ScSi2NbO8 in I-4m2, no. 119 | MACE-MPA-0 (machine-learned potential) | volume: 10.8 Å³ per atom
AgInPCl in P-6m2, no. 187 | SCAN | volume: 25.3 Å³ per atom
Ta in Im-3m, no. 229, biaxial ε∥ = -2%, (001) plane | CHGNet 0.3.0 (machine-learned potential) | volume: 18.2 Å³ per atom; vs measured: unstrained Ta (Im-3m): volume 18.06 Å³/atom (diffraction)
NiMn in R-3m, no. 166 | GGA-PBE (remark: doubtful) | volume: 10.8 Å³ per atom; vs measured: NiMn (P4/mmm): volume 11.89 Å³/atom (diffraction)
NiCl2 in P-3m1 | DFT-LDA | volume: 18.0 Å³ per atom; vs measured: NiCl2 (R-3m): volume 20.31 Å³/atom (diffraction)
Sc2Al3B3N8 in Pm | r2SCAN meta-GGA | volume: 9.5 Å³ per atom
PbTiCSn in Pmm2, at 3 GPa | PBE+D3(BJ) | volume: 20.9 Å³ per atom
TaC in P63/mmc | GGA-PBE | volume: 13.2 Å³ per atom; vs measured: TaC (Fm-3m): volume 11.04 Å³/atom (diffraction)